{"formula": "MnPtPd₂", "sg": "P4/mmm", "xc": "DFT-PBEsol", "formation enthalpy [eV per atom]": -0.23}
{"formula": "Zr₅Al₃", "sg": "I4/mcm", "xc": "DFT-PBEsol", "formation enthalpy [eV per atom]": -0.38, "measured": "formation enthalpy = -384 kJ/mol (Knudsen effusion)"}
{"formula": "CuBi₂F₈", "sg": "C2/m", "xc": "SevenNet-l3i5 (machine-learned potential)", "formation enthalpy [eV per atom]": -2.15}
{"formula": "La₆Bi₃PSe₂", "sg": "C2/m", "xc": "BEEF-vdW", "formation enthalpy [eV per atom]": -1.43}
{"formula": "Ba₂SrAl₂SnO₉", "sg": "P3̄m1", "xc": "DFT-r2SCAN", "formation enthalpy [eV per atom]": -2.70}
{"formula": "Zr₂HgAl", "sg": "P4/mmm", "xc": "RPA@r2SCAN", "formation enthalpy [eV per atom]": -0.38}
{"formula": "C₅₀H₄₈N₆Se₂", "sg": "P1̄", "xc": "HSE06+D3(BJ)", "remark": "doubtful: it includes the strain energy of another functional's geometry", "formation enthalpy [eV per atom]": 0.03}
{"formula": "ordered Cd₀.₈Zn₀.₂O", "sg": "I4", "xc": "DFT-r2SCAN", "formation enthalpy [eV per atom]": -1.29}
{"formula": "BaCoZnAl", "sg": "R3m", "xc": "DFT-PBEsol", "formation enthalpy [eV per atom]": -0.12}
{"formula": "Cs₂KRhF₆", "sg": "Fm3̄m", "xc": "DFT-r2SCAN", "formation enthalpy [eV per atom]": -2.68}
{"formula": "Nb₁₀Ge₇", "sg": "P3̄1m", "xc": "DFT-r2SCAN", "formation enthalpy [eV per atom]": -0.52}
{"formula": "AgZnInTe₃", "sg": "Cm", "xc": "DFT-PBEsol", "formation enthalpy [eV per atom]": -0.27}